Simulation summary

chromium silver telluride (Cr<sub>2</sub>AgTe<sub>4</sub>) (Fd-3m) by DFT (PBEsol) -> volume 25.6 Å³ per atom; vs lab value: volume 26.25 Å³/atom (diffraction)
aluminum gallium nitride (AlGa<sub>2</sub>N<sub>3</sub>) (Cc) by r2SCAN meta-GGA -> volume 11.1 Å³ per atom
TaGeSi (I4mm) by PET-OMAD-S (machine-learned potential) -> volume 15.2 Å³ per atom
palladium antimonide (PdSb<sub>4</sub>) (Ccce) by r2SCAN+rVV10 -> volume 25.0 Å³ per atom
lanthanum ruthenium phosphide (LaRu<sub>2</sub>P<sub>2</sub>) (I4/mmm) by DFT (PBE) -> volume 17.8 Å³ per atom
GaAl3As3Bi (R3m) by DFT-LDA -> volume 24.3 Å³ per atom
ordered W<sub>0.5</sub>Mo<sub>0.5</sub>SeTe (P2<sub>1</sub>/m), uniaxial strain ε = +1.5% along [100] by PBE+D3(BJ) -> volume 22.6 Å³ per atom
ordered Cd<sub>0.5</sub>Zn<sub>0.5</sub>S<sub>0.75</sub>Se<sub>0.25</sub> (Pmm2) by PET-MAD-S 1.6+D3(BJ) (machine-learned potential) -> volume 22.7 Å³ per atom
tantalum pentoxide (Cmmm) by DFT (PBE) -> volume 14.1 Å³ per atom; vs lab value: Ta2O5 (Pmmm): volume 12.73 Å³/atom (diffraction)
ordered Ga<sub>1.5</sub>Al<sub>0.5</sub>O<sub>3</sub> (Cm), at 4 GPa by GFN1-xTB (tight binding) -> volume 10.8 Å³ per atom
V2O5 (Cmmm) by DFT (PBE) -> volume 11.7 Å³ per atom; vs lab value: V2O5 (Pmmn): volume 12.65 Å³/atom (diffraction)
4H-silicon, +1% (11-20) biaxial strain by DFT (PBE) -> volume 20.7 Å³ per atom; vs lab value: unstrained Si (Fd-3m): volume 20.02 Å³/atom (300 K, diffraction)
barium gold sulfide (BaAu<sub>4</sub>S<sub>6</sub>) (R-3m) by PET-MAD-S 1.6 (machine-learned potential) -> volume 33.2 Å³ per atom
magnesium lanthanum molybdenum oxide (MgLa<sub>2</sub>MoO<sub>6</sub>) (R-3) by SevenNet-l3i5 (machine-learned potential) -> volume 13.0 Å³ per atom
SbFeO2F2 (C2/c) by SevenNet-0 (machine-learned potential) -> volume 13.8 Å³ per atom; vs lab value: volume 13.15 Å³/atom (293 K, diffraction)
Co8SiGe3 (Imm2), at 4 GPa by MACE-MPA-0 (machine-learned potential) -> volume 11.3 Å³ per atom
tetragonal rutile tin dioxide by DFT-LDA -> volume 11.7 Å³ per atom; vs lab value: volume 11.92 Å³/atom (diffraction)
potassium yttrium indium phosphide (KYIn<sub>2</sub>P<sub>2</sub>) (Pmm2), at 3 GPa by DFT (PBE) -> volume 25.3 Å³ per atom
trigonal platinum dibismuthide (P31m), -1.5% (0001) biaxial strain by r2SCAN meta-GGA -> volume 26.6 Å³ per atom; vs lab value: unstrained PtBi2 (Pa-3): volume 25.08 Å³/atom (diffraction)
Mo2S3Te (P-6m2), +1% biaxial strain in the (0001) plane by DFT-LDA -> volume 19.0 Å³ per atom
Sr3FeN3 (P63/m) by DFT-LDA -> volume 17.7 Å³ per atom
C2 Hf2 N1 Zr1 (I4mm) by DFT (PBE) -> volume 12.4 Å³ per atom
magnesium gallium phosphide (MgGa<sub>2</sub>P<sub>2</sub>) (R-3m) by WC -> volume 19.5 Å³ per atom
ordered Si<sub>0.5</sub>Ge<sub>0.25</sub>Sn<sub>0.25</sub> (P3m1) by rVV10 -> volume 25.1 Å³ per atom